compound & symmetry & functional & cell volume per atom [Å³/atom] & experiment \\
\hline
Li6AlTa24Se49 & C2/m & r²SCAN+D4 & 22.0 & - \\
AgGa5Se8 & P-4 & r²SCAN+rVV10 & 24.3 & - \\
Ruddlesden-Popper Rb₂CdCl₄ & - & r²SCAN+rVV10 & 30.8 & - \\
beta-Ca₂SiO₄ & P2₁/c, #14 & DFT (r2SCAN) & 12.2 & volume 12.24 Å³/atom (diffraction) \\
ScNi₂Si₃ & I4/mmm, #139 & DFT (r2SCAN) & 15.5 & - \\
CO₂ & Cmce, #64 & r²SCAN+rVV10 & 13.5 & CO2 (Pa-3): volume 14.82 Å³/atom (150 K, diffraction) \\
Zr₅Ge₄ & P4₁2₁2, #92 & DFT (r2SCAN) & 19.3 & - \\
LaYb₃H₉ & P3m1, #156 & DFT (r2SCAN) & 11.8 & - \\